Task: estimate the r2SCAN meta-GGA result for orthorhombic TlRbCsSb in Imm2, no. 44.
Answer: atomic volume 44 Å³ per atom

Q: What does r2SCAN meta-GGA give for Cs2GeF2Cl4 in I4/mmm?
A: The atomic volume is 28 Å³ per atom.

Q: What does GGA-PBEsol give for tetragonal AgLiSO₄ in I4̄, no. 82?
A: The atomic volume is 14 Å³ per atom.

Q: What does PET-OMAD-S (machine-learned potential) give for Ta8Ga2AlGeC4 in Imm2?
A: The atomic volume is 14 Å³ per atom.

Task: estimate the MACE-MPA-0 (machine-learned potential) result for monoclinic VLuO₄ in P2/c, no. 13.
Answer: atomic volume 11 Å³ per atom
Experimentally, VLuO4 (I41/amd) has a volume of 12.80 Å³/atom (298 K, diffraction).

Task: estimate the r2SCAN meta-GGA result for orthorhombic Al₃Ga₂P₄As in Imm2, no. 44.
Answer: atomic volume 21 Å³ per atom

Task: estimate the HSE06 hybrid DFT result for monoclinic ThLi₂K₂S₄ in C2/m, no. 12.
Answer: atomic volume 24 Å³ per atom

Q: What does HSE06 hybrid DFT give for monoclinic Rh₃CoMg₂Ca₄ in C2, no. 5 (remark: doubtful)?
A: The atomic volume is 22 Å³ per atom.

Task: estimate the r2SCAN meta-GGA result for CoIr3Sb4P4 in P1.
Answer: atomic volume 18 Å³ per atom

Task: estimate the PET-MAD-S 1.6 (machine-learned potential) result for monoclinic Sn₂CdMgPb₂Se₆ in C2, no. 5.
Answer: atomic volume 26 Å³ per atom

Task: estimate the HSE06 hybrid DFT result for cubic CrNaCs₂F₆ in Fm3̄m, no. 225.
Answer: atomic volume 17 Å³ per atom
In experiments on CrNaCs2F6 (R-3m), the volume is 16.88 Å³/atom (diffraction).

Q: What does HSE06 hybrid DFT give for tetragonal AlInBaTe₄ in P4/nbm, no. 125?
A: The atomic volume is 38 Å³ per atom.

Task: estimate the PET-OMat-S (machine-learned potential) result for hexagonal AuSrAs in P6̄m2, no. 187.
Answer: atomic volume 26 Å³ per atom

Task: estimate the r2SCAN+D3(BJ)-ATM+SOC result for Sc6Ge2PTe3 in C2/m.
Answer: atomic volume 23 Å³ per atom

Q: What does rVV10 give for monoclinic Ga₂In₆TeSe₇ in Cm, no. 8?
A: The atomic volume is 30 Å³ per atom.

Task: estimate the MACE-MPA-0 (machine-learned potential) result for Au3Ga2Al in Pmmn.
Answer: atomic volume 18 Å³ per atom

Task: estimate the r2SCAN meta-GGA result for CaPdSeO6 in P312.
Answer: atomic volume 12 Å³ per atom

Task: estimate the GAM result for trigonal SnSrF₆ in P312, no. 149.
Answer: atomic volume 18 Å³ per atom

Task: estimate the PET-OMat-S (machine-learned potential) result for rhombohedral ZnCuPdCa in R3m, no. 160.
Answer: atomic volume 20 Å³ per atom

Task: estimate the GGA-PBEsol result for triclinic AgCu₃Ge₂S₆ in P1, no. 1.
Answer: atomic volume 19 Å³ per atom

Task: estimate the r2SCAN meta-GGA result for tetragonal Al₂Ti₂Hf in P4/mbm, no. 127.
Answer: atomic volume 18 Å³ per atom

Q: What does r2SCAN meta-GGA give for rhombohedral Ga₃In₃PAs₅ in R3, no. 146?
A: The atomic volume is 25 Å³ per atom.

Task: estimate the GGA-PBEsol result for rhombohedral FeY₈Sb₃Te₄ in R3̄m, no. 166.
Answer: atomic volume 28 Å³ per atom

Q: What does GGA-PBEsol give for Ta4AgAu in P1 (remark: doubtful: it relaxed to a cell whose proportions differ from the given one's by over 8%)?
A: The atomic volume is 17 Å³ per atom.